Relaxed structures from a DFT study of Bi on Se's site in As2Se3 (P21/c)

They can include metastable forms and reference structures, such as a clean host or a free molecule. Learned potentials proposed many of the starting structures, and made any amorphous part.

A periodic cell (As24BiSe35, charge +3), relaxed in HSE06:
60
Lattice="0 9.9959 0 0.1042 0 12.0943 12.9675 0 0.0064" pbc="T T T"
As 8.143 6.746 0.176
As 12.537 6.711 0.157
Se 0.289 8.764 1.165
Se 8.832 8.806 1.152
Se 4.051 8.816 1.369
Se 10.558 1.94 1.467
Se 1.836 2.099 1.487
Se 6.163 2.058 1.506
Se 2.384 5.782 1.687
Se 10.967 5.914 1.83
Se 6.499 6.036 1.823
As 2.029 7.967 2.597
As 10.347 8.014 2.826
As 5.957 8.097 2.87
As 9.121 2.931 3.146
As 0.27 2.971 3.083
As 4.889 3.208 3.202
Se 8.543 0.866 4.215
Se 12.929 0.934 4.271
Se 3.981 1.234 4.259
Se 8.937 7.03 4.546
Se 4.688 7.084 4.623
Se 1.845 4.115 4.656
Se 10.614 3.728 4.881
Se 6.494 3.837 4.861
Bi 12.923 6.178 5.019
As 11.357 1.726 5.939
As 7.054 1.779 5.907
As 2.594 2.099 6.029
As 10.318 8.244 6.132
As 1.716 8.092 6.183
As 6.068 8.309 6.225
Se 6.653 6.221 7.224
Se 11.178 6.182 7.19
Se 2.532 6.128 7.258
Se 8.454 2.92 7.531
Se 12.699 2.993 7.524
Se 4.117 3.105 7.565
Se 8.95 8.986 7.939
Se 0.299 9.052 7.888
Se 4.506 9.113 7.876
As 8.219 6.892 8.9
As 4.075 7.005 8.894
As 12.767 6.998 8.963
As 11.354 1.94 9.262
As 7.067 1.951 9.266
As 2.695 2.069 9.275
Se 10.791 4.035 10.262
Se 2.107 4.146 10.302
Se 6.535 4.058 10.277
Se 2.537 7.979 10.541
Se 11.271 7.902 10.62
Se 6.909 7.954 10.626
Se 8.641 1.155 10.907
Se 12.966 1.191 10.887
Se 4.262 1.27 10.921
As 0.552 3.25 11.926
As 9.282 3.19 11.96
As 4.963 3.293 11.952
As 3.924 6.772 12.089

A periodic cell (As24BiSe35, charge +2, net moment 1 μB), relaxed in HSE06:
60
Lattice="0 9.9959 0 0.1042 0 12.0943 12.9675 0 0.0064" pbc="T T T"
As 12.438 6.675 0.13
As 3.874 6.809 0.064
As 8.147 6.747 0.17
Se 0.167 8.684 1.209
Se 8.846 8.793 1.171
Se 4.2 8.818 1.341
Se 10.558 1.951 1.474
Se 1.848 2.055 1.463
Se 6.17 2.076 1.504
Se 2.337 5.751 1.634
Se 10.883 5.865 1.821
Se 6.555 6.015 1.846
As 1.778 7.779 2.712
As 10.333 7.962 2.857
As 5.975 8.102 2.857
As 0.328 2.986 3.067
As 9.142 2.961 3.163
As 4.912 3.243 3.198
Se 8.555 0.893 4.218
Se 3.983 1.272 4.246
Se 12.981 0.958 4.277
Se 1.958 4.156 4.569
Se 8.914 7.015 4.578
Se 4.662 7.096 4.608
Bi 0.187 6.326 4.815
Se 10.669 3.758 4.86
Se 6.514 3.866 4.863
As 7.054 1.794 5.899
As 11.378 1.751 5.924
As 2.605 2.154 6.01
As 10.308 8.236 6.162
As 6.053 8.288 6.213
As 1.784 8.131 6.26
Se 6.66 6.225 7.242
Se 11.078 6.187 7.185
Se 2.548 6.136 7.296
Se 8.458 2.931 7.528
Se 12.7 3 7.535
Se 4.123 3.123 7.574
Se 0.254 9.02 7.908
Se 8.888 9.031 7.919
Se 4.523 9.111 7.891
As 8.232 6.932 8.904
As 12.635 6.946 8.918
As 4.091 7.013 8.939
As 11.363 1.928 9.262
As 2.707 2.045 9.263
As 7.067 1.957 9.26
Se 10.787 4.024 10.263
Se 2.098 4.113 10.287
Se 6.527 4.059 10.277
Se 11.193 7.895 10.611
Se 2.571 7.974 10.583
Se 6.904 7.974 10.638
Se 4.271 1.25 10.914
Se 8.633 1.159 10.911
Se 12.972 1.165 10.885
As 0.561 3.225 11.926
As 4.948 3.284 11.947
As 9.281 3.19 11.966

A periodic cell (As24BiSe35, charge +1), relaxed in HSE06:
60
Lattice="0 9.9959 0 0.1042 0 12.0943 12.9675 0 0.0064" pbc="T T T"
As 3.943 6.836 0.063
As 8.156 6.776 0.148
As 12.43 6.709 0.161
Se 0.143 8.7 1.232
Se 8.842 8.806 1.194
Se 4.45 8.858 1.193
Se 1.861 2.042 1.455
Se 10.549 1.962 1.487
Se 6.168 2.086 1.504
Se 2.402 5.85 1.668
Se 10.868 5.875 1.843
Se 6.608 5.991 1.839
As 1.766 7.826 2.797
As 6.033 8.092 2.84
As 10.323 7.964 2.885
As 0.375 2.998 3.073
As 9.138 2.971 3.182
As 4.91 3.258 3.195
Se 8.531 0.896 4.218
Se 3.994 1.277 4.238
Se 12.993 0.968 4.277
Se 2.022 4.162 4.538
Bi 0.214 6.359 4.641
Se 8.915 6.991 4.596
Se 4.651 7.101 4.567
Se 10.668 3.743 4.88
Se 6.507 3.869 4.871
As 11.375 1.726 5.923
As 7.038 1.792 5.906
As 2.604 2.163 5.991
As 1.717 8.117 6.245
As 10.329 8.156 6.208
As 6.039 8.274 6.187
Se 6.678 6.231 7.234
Se 2.503 6.135 7.283
Se 10.943 6.119 7.286
Se 8.451 2.92 7.536
Se 12.689 2.968 7.544
Se 4.117 3.127 7.571
Se 0.175 8.961 7.909
Se 8.879 9.05 7.908
Se 4.518 9.099 7.873
As 12.538 6.891 8.931
As 4.057 7.01 8.924
As 8.239 6.962 8.911
As 7.06 1.949 9.269
As 11.361 1.901 9.275
As 2.703 2.04 9.253
Se 10.787 4.004 10.269
Se 2.09 4.105 10.28
Se 6.513 4.056 10.272
Se 11.166 7.907 10.645
Se 2.591 7.976 10.588
Se 6.904 8.014 10.629
Se 4.266 1.245 10.902
Se 8.618 1.158 10.931
Se 12.973 1.151 10.898
As 0.567 3.217 11.929
As 4.936 3.282 11.943
As 9.276 3.193 11.974

A periodic cell (As24BiSe35, net moment 1 μB), relaxed in HSE06:
60
Lattice="0 9.9959 0 0.1042 0 12.0943 12.9675 0 0.0064" pbc="T T T"
As 12.43 6.74 0.132
As 3.904 6.803 0.106
As 8.156 6.755 0.151
Se 0.092 8.787 1.118
Se 4.545 8.838 1.148
Se 8.83 8.792 1.178
Se 10.524 2.009 1.483
Se 1.897 2.058 1.487
Se 6.189 2.1 1.492
Se 10.913 5.887 1.84
Se 2.347 5.977 1.773
Se 6.627 5.959 1.858
As 1.693 8.04 2.76
As 6.059 8.069 2.845
As 10.373 7.988 2.858
As 0.459 3.014 3.185
As 9.131 3.002 3.202
As 4.83 3.122 3.217
Se 8.522 0.914 4.209
Se 12.903 0.907 4.226
Se 4.185 1.032 4.204
Bi 0.096 6.69 4.561
Se 8.971 7.016 4.58
Se 4.632 7.115 4.562
Se 10.685 3.746 4.888
Se 6.417 3.832 4.877
Se 1.967 3.879 4.851
As 11.368 1.707 5.917
As 2.701 1.836 5.929
As 7.025 1.776 5.911
As 10.372 8.176 6.203
As 6.049 8.267 6.175
As 1.667 8.25 6.254
Se 6.684 6.216 7.208
Se 10.996 6.134 7.264
Se 2.427 6.241 7.255
Se 8.434 2.931 7.53
Se 12.734 2.919 7.528
Se 4.106 3.003 7.531
Se 8.871 9.039 7.901
Se 4.577 9.105 7.899
Se 0.139 9.044 7.961
As 8.246 6.944 8.887
As 12.55 6.935 8.927
As 4.023 7.009 8.9
As 11.378 1.92 9.273
As 2.726 1.987 9.253
As 7.034 1.962 9.26
Se 10.782 4.024 10.257
Se 2.132 4.079 10.257
Se 6.485 4.073 10.254
Se 11.129 7.908 10.625
Se 2.606 7.98 10.603
Se 6.892 7.964 10.617
Se 4.286 1.236 10.928
Se 8.587 1.179 10.929
Se 12.964 1.195 10.928
As 4.935 3.287 11.945
As 0.622 3.245 11.955
As 9.258 3.217 11.958

A periodic cell (As24BiSe35, charge -1), relaxed in HSE06:
60
Lattice="0 9.9959 0 0.1042 0 12.0943 12.9675 0 0.0064" pbc="T T T"
As 3.855 6.768 0.11
As 8.147 6.78 0.141
As 12.428 6.778 0.119
Se 0.095 8.824 1.101
Se 4.542 8.794 1.141
Se 8.787 8.792 1.196
Se 1.892 2.091 1.503
Se 6.21 2.077 1.483
Se 10.536 2.059 1.48
Se 6.627 5.927 1.846
Se 10.932 5.926 1.84
Se 2.289 5.995 1.788
As 1.619 8.045 2.801
As 6.053 8.029 2.838
As 10.442 8.034 2.872
As 9.136 3.032 3.204
As 0.496 3.082 3.24
As 4.823 3.067 3.212
Se 8.542 0.93 4.193
Se 12.908 0.923 4.21
Se 4.248 0.951 4.187
Bi 12.966 6.682 4.559
Se 4.624 7.079 4.557
Se 9.02 7.063 4.577
Se 2.018 3.818 4.935
Se 6.394 3.807 4.877
Se 10.691 3.75 4.899
As 2.744 1.72 5.908
As 11.387 1.699 5.912
As 7.036 1.755 5.905
As 1.607 8.224 6.21
As 6.048 8.245 6.16
As 10.456 8.204 6.175
Se 6.685 6.205 7.205
Se 11.005 6.164 7.281
Se 2.38 6.253 7.267
Se 4.123 2.938 7.518
Se 8.434 2.93 7.522
Se 12.757 2.911 7.525
Se 4.57 9.094 7.878
Se 8.829 9.068 7.865
Se 0.147 9.076 7.966
As 4.003 7.003 8.893
As 8.241 6.991 8.873
As 12.553 6.975 8.94
As 2.745 1.952 9.25
As 7.052 1.936 9.252
As 11.382 1.938 9.268
Se 10.779 4.049 10.242
Se 2.165 4.061 10.239
Se 6.483 4.051 10.238
Se 11.113 7.947 10.624
Se 2.588 7.972 10.605
Se 6.86 7.963 10.614
Se 4.299 1.203 10.932
Se 8.612 1.184 10.928
Se 12.955 1.22 10.94
As 9.256 3.237 11.944
As 4.949 3.26 11.938
As 0.643 3.272 11.954

A periodic cell (As24BiSe35, charge +1, net moment 2 μB), relaxed in HSE06:
60
Lattice="0 9.9959 0 0.1042 0 12.0943 12.9675 0 0.0064" pbc="T T T"
As 12.439 6.69 0.114
As 3.845 6.755 0.086
As 8.134 6.736 0.17
Se 0.157 8.73 1.144
Se 8.82 8.789 1.157
Se 4.267 8.793 1.284
Se 1.901 2.048 1.48
Se 10.54 1.995 1.475
Se 6.202 2.071 1.488
Se 2.3 5.807 1.716
Se 10.916 5.894 1.833
Se 6.566 5.99 1.862
As 1.76 7.901 2.687
As 10.356 8.004 2.839
As 5.984 8.087 2.857
As 0.455 3 3.171
As 9.139 2.992 3.181
As 4.846 3.1 3.21
Se 8.546 0.912 4.213
Se 12.903 0.91 4.23
Se 4.185 1.028 4.223
Se 4.636 7.108 4.603
Se 8.952 7.055 4.575
Bi 0.041 6.688 4.743
Se 1.971 3.89 4.826
Se 6.433 3.831 4.862
Se 10.688 3.763 4.864
As 11.377 1.741 5.918
As 7.043 1.785 5.909
As 2.694 1.869 5.934
As 6.044 8.291 6.204
As 10.328 8.279 6.172
As 1.705 8.296 6.273
Se 6.658 6.22 7.215
Se 11.119 6.226 7.157
Se 2.446 6.255 7.241
Se 8.45 2.947 7.521
Se 4.112 3.022 7.531
Se 12.745 2.959 7.522
Se 8.849 9.04 7.919
Se 4.562 9.117 7.923
Se 0.205 9.114 7.986
As 8.224 6.928 8.883
As 4.027 7.005 8.901
As 12.639 6.988 8.914
As 7.053 1.97 9.249
As 11.386 1.944 9.262
As 2.737 2 9.253
Se 10.799 4.039 10.26
Se 2.139 4.085 10.268
Se 6.505 4.07 10.262
Se 6.875 7.932 10.63
Se 11.168 7.895 10.608
Se 2.566 7.957 10.603
Se 4.297 1.232 10.923
Se 8.613 1.179 10.907
Se 12.971 1.195 10.914
As 4.955 3.272 11.95
As 0.62 3.237 11.954
As 9.274 3.208 11.954

A periodic cell (As24BiSe35, charge +3), relaxed in DD-RSH-CAM:
60
Lattice="0 9.9959 0 0.1042 0 12.0943 12.9675 0 0.0064" pbc="T T T"
As 8.143 6.747 0.178
As 12.535 6.713 0.158
Se 0.287 8.764 1.166
Se 8.832 8.807 1.152
Se 4.051 8.819 1.372
Se 10.556 1.938 1.467
Se 1.835 2.096 1.485
Se 6.162 2.057 1.505
Se 2.383 5.781 1.685
Se 10.964 5.914 1.827
Se 6.499 6.038 1.823
As 2.027 7.964 2.597
As 10.345 8.013 2.826
As 5.956 8.098 2.872
As 9.121 2.932 3.145
As 0.273 2.97 3.082
As 4.891 3.208 3.201
Se 8.542 0.868 4.214
Se 12.929 0.933 4.271
Se 3.982 1.234 4.258
Se 8.937 7.029 4.547
Se 4.688 7.085 4.624
Se 1.848 4.111 4.652
Se 10.615 3.729 4.88
Se 6.494 3.838 4.859
Bi 12.923 6.176 5.019
As 11.358 1.726 5.937
As 7.053 1.781 5.906
As 2.595 2.098 6.028
As 10.317 8.243 6.135
As 1.72 8.099 6.188
As 6.069 8.306 6.227
Se 6.653 6.219 7.225
Se 11.175 6.183 7.193
Se 2.533 6.132 7.258
Se 8.453 2.921 7.53
Se 12.698 2.994 7.524
Se 4.116 3.108 7.564
Se 8.949 8.986 7.94
Se 0.3 9.054 7.891
Se 4.508 9.111 7.878
As 8.218 6.893 8.9
As 4.077 7.004 8.896
As 12.765 6.999 8.963
As 11.355 1.939 9.261
As 7.068 1.951 9.265
As 2.696 2.068 9.274
Se 10.791 4.033 10.262
Se 2.106 4.144 10.3
Se 6.535 4.056 10.276
Se 2.54 7.98 10.542
Se 11.27 7.904 10.62
Se 6.91 7.954 10.627
Se 8.642 1.154 10.905
Se 12.966 1.19 10.885
Se 4.262 1.27 10.92
As 0.552 3.247 11.925
As 9.282 3.188 11.959
As 4.963 3.292 11.951
As 3.926 6.774 12.093

A periodic cell (As24BiSe35, charge +2, net moment 1 μB), relaxed in DD-RSH-CAM:
60
Lattice="0 9.9959 0 0.1042 0 12.0943 12.9675 0 0.0064" pbc="T T T"
As 12.438 6.678 0.13
As 3.877 6.812 0.065
As 8.147 6.749 0.172
Se 0.165 8.687 1.209
Se 8.845 8.796 1.171
Se 4.204 8.821 1.34
Se 10.556 1.949 1.474
Se 1.848 2.053 1.461
Se 6.169 2.075 1.503
Se 2.34 5.753 1.633
Se 10.881 5.867 1.818
Se 6.554 6.016 1.846
As 1.778 7.78 2.71
As 10.331 7.961 2.856
As 5.975 8.102 2.858
As 0.33 2.984 3.065
As 9.143 2.961 3.162
As 4.913 3.243 3.197
Se 8.553 0.894 4.217
Se 3.984 1.274 4.246
Se 12.98 0.958 4.277
Se 1.958 4.153 4.566
Se 8.915 7.013 4.58
Se 4.662 7.096 4.609
Bi 0.184 6.325 4.812
Se 10.67 3.758 4.859
Se 6.515 3.866 4.862
As 7.053 1.796 5.899
As 11.378 1.751 5.924
As 2.605 2.153 6.009
As 10.307 8.232 6.165
As 6.053 8.287 6.214
As 1.785 8.135 6.264
Se 6.66 6.224 7.244
Se 11.073 6.185 7.193
Se 2.549 6.138 7.295
Se 8.457 2.932 7.527
Se 12.699 3 7.535
Se 4.122 3.125 7.573
Se 0.253 9.021 7.912
Se 8.887 9.031 7.92
Se 4.524 9.108 7.892
As 8.231 6.932 8.905
As 12.633 6.947 8.921
As 4.091 7.012 8.939
As 11.364 1.927 9.261
As 2.708 2.044 9.262
As 7.068 1.957 9.259
Se 10.788 4.021 10.263
Se 2.096 4.11 10.286
Se 6.527 4.058 10.277
Se 11.192 7.898 10.613
Se 2.575 7.976 10.584
Se 6.904 7.975 10.638
Se 4.272 1.248 10.912
Se 8.633 1.158 10.908
Se 12.973 1.164 10.883
As 0.561 3.223 11.925
As 4.947 3.282 11.945
As 9.281 3.188 11.965

A periodic cell (As24BiSe35, charge +1), relaxed in DD-RSH-CAM:
60
Lattice="0 9.9959 0 0.1042 0 12.0943 12.9675 0 0.0064" pbc="T T T"
As 3.945 6.838 0.064
As 8.156 6.779 0.148
As 12.43 6.712 0.161
Se 0.143 8.703 1.231
Se 8.842 8.808 1.195
Se 4.45 8.86 1.194
Se 1.861 2.04 1.454
Se 10.547 1.96 1.486
Se 6.167 2.085 1.504
Se 2.405 5.854 1.669
Se 10.866 5.877 1.841
Se 6.607 5.993 1.839
As 1.767 7.83 2.795
As 6.032 8.092 2.84
As 10.321 7.963 2.885
As 0.377 2.997 3.071
As 9.139 2.971 3.182
As 4.911 3.259 3.194
Se 8.53 0.897 4.217
Se 3.994 1.278 4.238
Se 12.993 0.968 4.277
Se 2.02 4.159 4.538
Bi 0.208 6.357 4.64
Se 8.917 6.989 4.596
Se 4.651 7.102 4.567
Se 10.668 3.743 4.879
Se 6.508 3.87 4.87
As 11.376 1.727 5.922
As 7.038 1.794 5.905
As 2.604 2.161 5.991
As 1.718 8.12 6.249
As 10.329 8.152 6.21
As 6.039 8.272 6.188
Se 6.677 6.23 7.236
Se 2.504 6.137 7.283
Se 10.942 6.116 7.291
Se 8.45 2.921 7.536
Se 12.688 2.968 7.544
Se 4.115 3.129 7.571
Se 0.174 8.962 7.912
Se 8.88 9.048 7.909
Se 4.519 9.097 7.873
As 12.537 6.891 8.933
As 4.057 7.009 8.925
As 8.238 6.962 8.912
As 7.061 1.948 9.269
As 11.362 1.9 9.274
As 2.705 2.039 9.253
Se 10.787 4.002 10.269
Se 2.089 4.103 10.28
Se 6.513 4.054 10.272
Se 11.167 7.909 10.646
Se 2.594 7.978 10.588
Se 6.905 8.016 10.628
Se 12.974 1.15 10.896
Se 4.267 1.244 10.901
Se 8.619 1.156 10.929
As 0.567 3.215 11.928
As 4.936 3.28 11.942
As 9.276 3.191 11.973

A periodic cell (As24BiSe35, net moment 1 μB), relaxed in DD-RSH-CAM:
60
Lattice="0 9.9959 0 0.1042 0 12.0943 12.9675 0 0.0064" pbc="T T T"
As 12.431 6.743 0.132
As 3.905 6.806 0.106
As 8.156 6.758 0.152
Se 0.092 8.79 1.117
Se 4.546 8.84 1.149
Se 8.831 8.793 1.179
Se 10.523 2.008 1.483
Se 1.896 2.058 1.487
Se 6.188 2.099 1.491
Se 10.911 5.888 1.838
Se 2.35 5.981 1.774
Se 6.627 5.96 1.858
As 1.693 8.043 2.758
As 6.058 8.07 2.845
As 10.374 7.987 2.859
As 0.459 3.015 3.184
As 9.132 3.002 3.201
As 4.831 3.123 3.216
Se 8.521 0.916 4.208
Se 12.903 0.909 4.226
Se 4.184 1.034 4.204
Bi 0.09 6.68 4.56
Se 8.973 7.016 4.58
Se 4.633 7.114 4.562
Se 1.965 3.882 4.85
Se 10.685 3.745 4.886
Se 6.418 3.833 4.876
As 11.369 1.708 5.916
As 2.7 1.838 5.928
As 7.024 1.778 5.91
As 10.374 8.173 6.204
As 6.049 8.266 6.176
As 1.668 8.249 6.257
Se 6.683 6.216 7.209
Se 10.995 6.132 7.269
Se 2.429 6.241 7.256
Se 8.433 2.932 7.53
Se 12.733 2.92 7.527
Se 4.105 3.004 7.531
Se 8.873 9.037 7.901
Se 4.577 9.103 7.899
Se 0.139 9.043 7.963
As 8.245 6.944 8.889
As 12.549 6.935 8.928
As 4.024 7.008 8.902
As 11.379 1.919 9.272
As 2.727 1.986 9.253
As 7.035 1.962 9.26
Se 10.782 4.022 10.257
Se 2.132 4.077 10.257
Se 6.485 4.072 10.254
Se 11.131 7.91 10.626
Se 2.608 7.982 10.604
Se 6.893 7.966 10.618
Se 4.287 1.234 10.926
Se 8.587 1.178 10.928
Se 12.965 1.194 10.926
As 4.935 3.285 11.944
As 0.621 3.243 11.955
As 9.258 3.214 11.957

A periodic cell (As24BiSe35, charge -1), relaxed in DD-RSH-CAM:
60
Lattice="0 9.9959 0 0.1042 0 12.0943 12.9675 0 0.0064" pbc="T T T"
As 3.856 6.77 0.11
As 8.147 6.782 0.141
As 12.428 6.781 0.119
Se 0.094 8.826 1.102
Se 4.543 8.795 1.142
Se 8.786 8.793 1.198
Se 1.891 2.091 1.503
Se 6.208 2.076 1.482
Se 10.535 2.058 1.479
Se 6.628 5.929 1.846
Se 10.931 5.929 1.839
Se 2.29 5.998 1.787
As 1.62 8.047 2.8
As 6.052 8.03 2.839
As 10.439 8.034 2.873
As 9.136 3.033 3.203
As 0.497 3.082 3.24
As 4.825 3.068 3.211
Se 8.541 0.932 4.193
Se 12.908 0.925 4.211
Se 4.249 0.952 4.187
Bi 12.965 6.675 4.558
Se 4.626 7.078 4.558
Se 9.02 7.062 4.578
Se 2.018 3.819 4.934
Se 6.394 3.808 4.875
Se 10.69 3.75 4.898
As 2.744 1.72 5.907
As 11.387 1.699 5.911
As 7.036 1.757 5.904
As 1.611 8.223 6.214
As 6.048 8.243 6.16
As 10.454 8.203 6.176
Se 6.683 6.204 7.207
Se 11.003 6.164 7.283
Se 2.382 6.252 7.269
Se 4.122 2.939 7.518
Se 8.433 2.931 7.521
Se 12.756 2.912 7.525
Se 4.57 9.092 7.878
Se 8.829 9.066 7.865
Se 0.149 9.075 7.966
As 4.003 7.003 8.895
As 8.239 6.99 8.875
As 12.552 6.975 8.941
As 2.746 1.952 9.249
As 7.054 1.935 9.252
As 11.383 1.938 9.268
Se 6.483 4.049 10.238
Se 10.778 4.047 10.241
Se 2.164 4.06 10.239
Se 11.114 7.949 10.624
Se 2.589 7.974 10.605
Se 6.861 7.965 10.615
Se 4.299 1.202 10.93
Se 8.612 1.183 10.927
Se 12.956 1.219 10.938
As 9.256 3.235 11.943
As 4.949 3.258 11.937
As 0.643 3.27 11.953

A periodic cell (As24BiSe35, charge +1, net moment 2 μB), relaxed in DD-RSH-CAM:
60
Lattice="0 9.9959 0 0.1042 0 12.0943 12.9675 0 0.0064" pbc="T T T"
As 12.438 6.692 0.114
As 3.847 6.758 0.087
As 8.135 6.738 0.172
Se 0.154 8.732 1.144
Se 8.821 8.789 1.158
Se 4.272 8.796 1.284
Se 1.9 2.047 1.48
Se 10.539 1.993 1.474
Se 6.201 2.07 1.487
Se 2.302 5.811 1.715
Se 10.914 5.895 1.83
Se 6.565 5.992 1.862
As 1.756 7.902 2.687
As 10.357 8.002 2.84
As 5.984 8.088 2.858
As 0.455 3.001 3.17
As 9.14 2.991 3.18
As 4.848 3.102 3.209
Se 8.544 0.914 4.213
Se 12.903 0.911 4.23
Se 4.184 1.031 4.223
Se 4.636 7.109 4.603
Se 8.953 7.054 4.575
Bi 0.04 6.678 4.738
Se 1.968 3.894 4.824
Se 6.434 3.832 4.86
Se 10.688 3.764 4.863
As 11.377 1.741 5.917
As 7.042 1.787 5.908
As 2.694 1.87 5.934
As 6.045 8.289 6.205
As 10.33 8.274 6.174
As 1.706 8.297 6.276
Se 6.656 6.219 7.216
Se 11.113 6.222 7.167
Se 2.447 6.257 7.241
Se 8.449 2.949 7.521
Se 4.111 3.024 7.53
Se 12.744 2.96 7.521
Se 8.849 9.038 7.918
Se 4.563 9.116 7.923
Se 0.205 9.112 7.988
As 8.222 6.928 8.884
As 4.029 7.005 8.902
As 12.637 6.988 8.917
As 7.054 1.969 9.248
As 11.388 1.943 9.261
As 2.738 2 9.252
Se 10.799 4.037 10.26
Se 2.139 4.083 10.267
Se 6.505 4.069 10.261
Se 6.875 7.933 10.632
Se 11.167 7.897 10.609
Se 2.569 7.958 10.604
Se 4.298 1.231 10.921
Se 8.614 1.177 10.905
Se 12.972 1.194 10.912
As 4.955 3.27 11.948
As 0.62 3.235 11.953
As 9.273 3.205 11.953
